Simulation summary

Re1 S4 W1 (space group Pm) / PBE+D3(BJ) / calculated VBM–CBM gap: 0.00 eV
ordered Sn0.75Ge0.25O2 (space group Cmmm) / HSE06@PBE / calculated VBM–CBM gap: 2.30 eV
Mo1 Nb1 Se4 (space group Pmma), P = 2 GPa / LDA / calculated VBM–CBM gap: 0.00 eV
CdZn4S5 (space group R3m), +2.4% biaxial strain in the (10-10) plane, other dimensions held / PBE / calculated VBM–CBM gap: 1.48 eV [measured: CdZn4S5 (alloy, F-43m): band gap = 3.25 eV (film, 190 nm, optical absorption)]
Ca1 Hf1 O8 Ta2 (space group P2), -2.4% uniaxial deformation along [001] / PBEsol / calculated VBM–CBM gap: 4.03 eV
hexagonal yttrium oxysulphide (space group P-3m1), biaxially strained by +2% in the (11-20) plane / LDA / calculated VBM–CBM gap: 2.57 eV [measured: unstrained Y2O2S (P-3m1): band gap = 4.7 eV]
B1 Ga1 P2 (space group P3m1), biaxially strained by -1.6% in the (0001) plane / HSE06@PBE / calculated VBM–CBM gap: 0.80 eV
HfTa2W2C5 (space group Imm2), +2.4% uniaxial strain along [010] / r²SCAN / calculated VBM–CBM gap: 0.00 eV
ordered Mg0.5Zn0.5Br2, two-dimensional structure, lattice fixed to that of MgCdBr4 / r²SCAN / calculated VBM–CBM gap: 4.05 eV
ordered W0.5Mo0.5S0.5Se1.5 (space group P3m1) / LDA / calculated VBM–CBM gap: 0.65 eV
ZrPbGeSiO8 (space group P2) / PBE / calculated VBM–CBM gap: 1.20 eV
Co1 Fe2 Rh1 (space group P4/mmm) / PW91 / calculated VBM–CBM gap: 0.00 eV
Hf1 S1 Se1 (space group P3m1) / HSE06@PBE / calculated VBM–CBM gap: 1.34 eV
SiGe5N8 (space group Pm), +1.5% uniaxial strain along [001], other dimensions held / HSE06@PBE / calculated VBM–CBM gap: 3.83 eV
ordered Bi2Se0.5Te2.5, two-dimensional structure, +2% uniaxial strain along the shortest lattice vector / HSE06@PBE / calculated VBM–CBM gap: 1.32 eV
BaCaZr2O6 (space group Pmm2) / HSE06@PBE / calculated VBM–CBM gap: 5.20 eV
Co6 Ge4 Hf1 Si2 (space group P-6m2) / revTPSS / calculated VBM–CBM gap: 0.00 eV
N2 Sc1 Y1 (space group C2/m) / HSE06 (remark: doubtful: the step to a band edge, which was taken from another method's bands, may not hold here) / calculated VBM–CBM gap: 0.93 eV
NaAuF4 (space group I4/mcm), +1% biaxial strain in the (110) plane / PBEsol / calculated VBM–CBM gap: 1.77 eV
Ge2 Sb1 Te5 Y1 (space group P3m1) / PBE / calculated VBM–CBM gap: 0.50 eV
ordered Sr0.5Ca1.5ZnN2 (space group Amm2), biaxially strained by +0.75% in the (001) plane / r²SCAN / calculated VBM–CBM gap: 1.07 eV
zinc tin antimonide (ZnSnSb2) (space group I-42d) / HSEsol / calculated VBM–CBM gap: 0.42 eV [measured: band gap = 0.4 eV (chalcopyrite, 298 K)]
CaCH2O3Cl (space group C2/m), biaxially strained by -2% in the (001) plane / HSE06@PBE / calculated VBM–CBM gap: 5.14 eV
MgZnO2 (space group R-3m), +2% uniaxial strain along [1-100], other dimensions held / PBE / calculated VBM–CBM gap: 2.27 eV [measured: Mg0.5Zn0.5O (alloy): band gap = 4.5 eV (film, metastable solid solution)]